ZnGeTe2 [P3m1, trigonal] / DFT-HSE06 / calculated minimum direct energy gap 1.94 eV
Na2CuBN2 [I4/mmm, tetragonal] / DFT-HSE06 / calculated minimum direct energy gap 2.87 eV / density 2.99 g/cm^3 / energy relative to competing phases 110 meV per atom
delafossite CuScO2 [R-3m, rhombohedral] / r2SCAN+rVV10 / calculated minimum direct energy gap 2.44 eV; vs observed: optical gap = 3.88 eV (3-layer polytype, powder, UV-vis absorption spectra)
RbInSiO4 [Pna21, orthorhombic] / DFT-HSE06 / calculated minimum direct energy gap 4.74 eV
BaCdSb2 [Imm2, orthorhombic] / HSE06+D3 / calculated minimum direct energy gap 0.58 eV / density 6.82 g/cm^3 / energy relative to competing phases -31 meV per atom; vs observed: BaCdSb2 (SrZnBi2 type, I4/mmm): density = 6.56 g/cm³ (single crystal, X-ray density, X-ray diffraction)
Rb2SnBr4 [P4/mmm] / DFT-HSE06 / calculated minimum direct energy gap 0.53 eV
Rb2AuScI6 [Fm-3m, cubic] / r2SCAN+rVV10 / calculated minimum direct energy gap 1.90 eV
Li2Be2O3 [C2/m, monoclinic] / DFT-r2SCAN / calculated minimum direct energy gap 6.34 eV
KAlMo2O8 [R-3, rhombohedral] / DFT-HSE06 / calculated minimum direct energy gap 5.53 eV
PbHfO3 [I4cm] / DFT-HSE06 / calculated minimum direct energy gap 3.74 eV / density 10.18 g/cm^3 / energy relative to competing phases 41 meV per atom; vs observed: PbHfO3 (perovskite, Pbam): band gap = 3.4 eV (optical measurement)
Li2CN2 [I4/mmm, tetragonal] / DFT-HSE06 / calculated minimum direct energy gap 4.92 eV
MnAgAs [P4/nmm, tetragonal] / DFT-HSE06 / calculated minimum direct energy gap 0.84 eV
ScHO [P21/c, monoclinic] / DFT-HSE06 / calculated minimum direct energy gap 4.81 eV
ordered CaMn2As1.5P0.5 [P4mm, tetragonal] / DFT-HSE06 / calculated minimum direct energy gap 0.95 eV
CsCoTiO4 [P21/m, monoclinic] / DFT-HSE06 / calculated minimum direct energy gap 3.77 eV
SrHf(BO3)2 [R-3] / DFT-HSE06 / calculated minimum direct energy gap 7.17 eV
ordered PbBr0.5Cl1.5 [Pmc21, orthorhombic] / r2SCAN+rVV10 / calculated minimum direct energy gap 4.15 eV
BiAl(BO3)2 [R-3] / DFT-HSE06 / calculated minimum direct energy gap 5.79 eV / density 5.77 g/cm^3
CdPt3O6 [Cmmm, orthorhombic] / DFT-HSE06 / calculated minimum direct energy gap 1.24 eV / density 11.39 g/cm^3 / energy relative to competing phases -58 meV per atom
CsPb2Ta3O10 [P4/mmm, tetragonal] / DFT-HSE06 / calculated minimum direct energy gap 4.16 eV / calculated energy gap including spin-orbit interaction 3.17 eV / density 8.54 g/cm^3 / energy relative to competing phases 28 meV per atom
Tl3V5O14 [P31m] / DFT-r2SCAN / calculated minimum direct energy gap 2.38 eV
SrSiP2 [I4/mcm, tetragonal] / HSE06+D3 / calculated minimum direct energy gap 1.33 eV / density 3.69 g/cm^3
SiSbH [Cmc21, orthorhombic] / HSE06+D3 / calculated minimum direct energy gap 2.04 eV / density 4.37 g/cm^3 / energy relative to competing phases 129 meV per atom
beta-Sb2O3 / HSE06+D3 / calculated minimum direct energy gap 2.73 eV / density 6.14 g/cm^3 / energy relative to competing phases -20 meV per atom; vs observed: optical gap = 3.3 eV (orthorhombic), density = 5.79 g/cm³ (valentinite)
brannerite-type MgV2O6 / r2SCAN+rVV10 / calculated minimum direct energy gap 2.92 eV
CsTeO3 [Fm-3m, cubic] / DFT-HSE06 / calculated minimum direct energy gap 1.72 eV
Bi3CdO5I [P21, monoclinic] / r2SCAN+D4 / calculated minimum direct energy gap 2.53 eV
LiBiO3 [R3c, rhombohedral] / DFT-HSE06 / calculated minimum direct energy gap 1.84 eV; vs observed: LiBiO3 (Pccn): optical gap = 1.7 eV (diffuse reflectance)
TeO3 [Pnma] / DFT-HSE06 / calculated minimum direct energy gap 2.88 eV
KLiSiF6 [P-31c] / DFT-HSE06 / calculated minimum direct energy gap 9.94 eV
K2ZnI4 [P21, monoclinic] / DFT-HSE06 / calculated minimum direct energy gap 4.31 eV
BaAg2SiSe4 [I222, orthorhombic] / r2SCAN+rVV10 / calculated minimum direct energy gap 0.95 eV